Simulation summary

MACE-MPA-0 (machine-learned potential) predicts that HfZrGe2Si2 in C2 has a mean atomic volume of 17.0 Å³/atom. MACE-MPA-0 (machine-learned potential) predicts that BaSrTi2Se6 in P4/mmm (at 4 GPa) has a mean atomic volume of 23.9 Å³/atom. PBEsol predicts that Y6ScInN8 in C2/m has a mean atomic volume of 13.7 Å³/atom. PET-OMat-S (machine-learned potential) gives La4Sb3 in I-43d a mean atomic volume of 32.6 Å³/atom. As measured, it has a volume of 32.08 Å³/atom (diffraction). PBE predicts that Mg2CdZn3O6 in P3m1 (+1% biaxial strain in the (11-20) plane) has a mean atomic volume of 10.7 Å³/atom. rev-vdW-DF2 predicts that GeSiCSn in R3m has a mean atomic volume of 17.6 Å³/atom. r²SCAN predicts that Ta2O5 in I4/mmm has a mean atomic volume of 18.9 Å³/atom. Experimentally, Ta2O5 (Pmmm) has a volume of 12.73 Å³/atom (diffraction). SevenNet-l3i5 (machine-learned potential) gives Al2SiO5 in Cmcm a mean atomic volume of 9.5 Å³/atom. Experiment gives Al2SiO5 (P-1) a volume of 9.19 Å³/atom (diffraction).